Simulation summary

compound & system & theory & semilocal ionisation potential IP = E$_{vac}$ − E$_{V}$ [eV] & electron affinity (semilocal DFT) [eV] & observed \\
\hline
cassiterite (tin dioxide) & (110) surface & DFT (r2SCAN) & 8.26 & 6.49 & SnO2 (P42/mnm): electron affinity = 4.8 eV; SnO2 (rutile, P42/mnm): ionisation energy = 8.5 eV \\